formula, space group, case, measured, method, theoretical band gap [eV]
2H-carborundum, P63mc, +1.2% uniaxial strain along [0001], "unstrained SiC (2H, P63mc): band gap = 3.3 eV", PBE0@PBE, 3.74
zinc-blende aluminum monophosphide, F-43m, -1% biaxial strain in the (001) plane, "unstrained AlP (zincblende, F-43m): band gap = 2.45 eV (298 K, indirect)", GW (G0W0@PBE), 2.23
T2-MgAl2C2, P-3m1, -, -, LDA (VWN), 1.71
ZrPtGe, F-43m, -2% biaxial strain in the (111) plane, -, DFT-PBE, 1.09
antifluorite dirubidium selenide, -, -, -, HSE06@PBE, 2.71
zinc-blende ZnS, F-43m, -3% biaxial strain in the (001) plane, "unstrained ZnS (β, F-43m): band gap = 3.54 eV (300 K)", DFT-HSE06, 3.51
2H-SnS2, P-3m1, -0.5% biaxial strain in the (0001) plane, unstrained SnS2 (P-3m1): band gap = 2.34 eV (indirect absorption edge at 5-300 K), r²SCAN0, 3.00
CuAl, Pm-3m, -, "CuAl (body-centered orthorhombic): band gap = 0 eV (metallic, no gap)", DFT-PBEsol, 0.00